rock-salt europium monotelluride (Fm$\bar{3}$m); PBE; largest local moment 6.85 Bohr magnetons; magnetization 1.17 T; magnitude of the spin polarization at the Fermi level 92 %; energetic preference for ferromagnetism over the lowest-lying alternative ordering 11 meV per magnetic atom [lab value: ordered moment = 6.94 μB (NaCl type, for Eu, extrapolated to 0 K)]
beryllium manganese oxide (Be$_2$MnO$_3$) (Cmc2$_1$); r2SCAN; largest local moment 4.01 Bohr magnetons; magnetization 0.00 T; energetic preference for ferromagnetism over the lowest-lying alternative ordering -89 meV per magnetic atom
FeSb$_3$O$_8$ (Amm2); r²SCAN+U (remark: the magnetic order is undecided); largest local moment 3.90 Bohr magnetons; magnetization 0.02 T; magnitude of the spin polarization at the Fermi level 60 %; energetic preference for ferromagnetism over the lowest-lying alternative ordering -3 meV per magnetic atom
aluminum vanadium molybdenum oxide (Al$_2$V$_3$Mo$_7$O$_{18}$) (P3); r²SCAN+U; largest local moment 1.71 Bohr magnetons; magnetization 0.04 T; energetic preference for ferromagnetism over the lowest-lying alternative ordering -207 meV per magnetic atom
intermetallic GdPd$_2$Au$_2$ (Cmmm); r2SCAN; largest local moment 7.02 Bohr magnetons; magnetization 0.00 T; magnitude of the spin polarization at the Fermi level 0.0 %; energetic preference for ferromagnetism over the lowest-lying alternative ordering -5 meV per magnetic atom
manganese cobalt aluminum silicide (Mn$_2$Co$_4$AlSi) (P4/mmm); r2SCAN; largest local moment 3.08 Bohr magnetons; magnetization 1.18 T; magnitude of the spin polarization at the Fermi level 92 %; energetic preference for ferromagnetism over the lowest-lying alternative ordering 75 meV per magnetic atom
EuZr4S5 (P63/mmc); r2SCAN (remark: the magnetic order is undecided); largest local moment 6.77 Bohr magnetons; magnetization 0.43 T; magnitude of the spin polarization at the Fermi level 1 %; energetic preference for ferromagnetism over the lowest-lying alternative ordering 0.0 meV per magnetic atom
BaMnGe$_3$O$_9$ (P$\bar{6}$c2); r²SCAN+rVV10; largest local moment 2.48 Bohr magnetons; magnetization 0.00 T; energetic preference for ferromagnetism over the lowest-lying alternative ordering -7 meV per magnetic atom
TiOF (Pmn21); r²SCAN+U (remark: the magnetic order is undecided); largest local moment 0.68 Bohr magnetons; magnetization 0.33 T; energetic preference for ferromagnetism over the lowest-lying alternative ordering 0.0 meV per magnetic atom
BaLa2Cu2O6 (I4/mmm); r2SCAN; largest local moment 0.49 Bohr magnetons; magnetization 0.00 T; energetic preference for ferromagnetism over the lowest-lying alternative ordering -69 meV per magnetic atom
Mo$_2$OBr$_4$ (C2/m); r²SCAN+U+rVV10; largest local moment 1.34 Bohr magnetons; magnetization 0.00 T; energetic preference for ferromagnetism over the lowest-lying alternative ordering -192 meV per magnetic atom
Mn3CrO6 (Ia-3); PBE0; largest local moment 3.31 Bohr magnetons; magnetization 0.00 T
uranium osmium beryllium silicide (UOs$_2$BeSi) (P4/nmm); r2SCAN; largest local moment 1.97 Bohr magnetons; magnetization 0.31 T; magnitude of the spin polarization at the Fermi level 46 %; energetic preference for ferromagnetism over the lowest-lying alternative ordering 53.8 meV per magnetic atom
CsMnBr$_3$ (caesium manganese bromide) (Pm$\bar{3}$m); r²SCAN+U; largest local moment 4.55 Bohr magnetons; magnetization 0.00 T; energetic preference for ferromagnetism over the lowest-lying alternative ordering -27 meV per magnetic atom [lab value: CsMnBr3 (P63/mmc): ordered moment = 3.3 μB (for Mn, extrapolated to 0 K, by neutron scattering)]
KMo$_2$OF$_5$ (I222); r2SCAN; largest local moment 1.36 Bohr magnetons; magnetization 0.00 T; energetic preference for ferromagnetism over the lowest-lying alternative ordering -276 meV per magnetic atom
KMn$_4$AsS$_3$ (P4/mmm); r2SCAN; largest local moment 3.91 Bohr magnetons; magnetization 0.00 T; energetic preference for ferromagnetism over the lowest-lying alternative ordering -476.1 meV per magnetic atom